DFT results

HSEsol gives spinel ZnGa2O4 (Fd-3m) a bulk modulus of 210 GPa. Experimentally, it has a bulk modulus of 233 GPa (spinel).

vdW-DF2 predicts that hcp zinc (remark: it relaxed far from the starting structure) has a bulk modulus of 27 GPa. Experiment gives Zn (P63/mmc) a bulk modulus of 59 GPa.

HSE06 gives BaV$_{2}$O$_{6}$·H$_{2}$O (#19) a bulk modulus of 28 GPa.

r²SCAN+rVV10 gives barium ruthenium oxide (Ba$_{4}$Ru$_{3}$O$_{10}$) (#64) a bulk modulus of 114 GPa. As measured, it has a bulk modulus of 113.3 GPa (X-ray diffraction to 5.4 GPa).

r²SCAN+D3 gives titanium beryllide (#139) a bulk modulus of 134 GPa. When it is measured, the bulk modulus is 136 GPa (ceramic, ultrasonic velocity).

LAK predicts that γ-titanium aluminide has a bulk modulus of 117 GPa. In the lab, TiAl (γ, P4/mmm) shows a bulk modulus of 110 GPa (298 K).

BLYP gives B2 nickel monoaluminide a bulk modulus of 144 GPa. Experiment gives it a bulk modulus of 158 GPa.

MS2, Reuss's bound, as under hydrostatic pressure gives portlandite (calcium hydroxide) a bulk modulus of 30 GPa. Measurements on it find a bulk modulus of 31.6 GPa (single crystal, Brillouin scattering).

HSEsol gives zircon-type holmium orthovanadate a bulk modulus of 154 GPa. When it is measured, the bulk modulus is 143 GPa (powder, high-pressure X-ray diffraction in argon).

BLYP predicts that skutterudite CoAs3 (Im-3) has a bulk modulus of 93 GPa. As measured, it has a bulk modulus of 101 GPa (skutterudite).

SCAN predicts that barium zinc fluoride (#36) has a bulk modulus of 63 GPa.

vdW-DF3-opt2 predicts that CsTi3Bi5 (P6/mmm) has a bulk modulus of 30 GPa.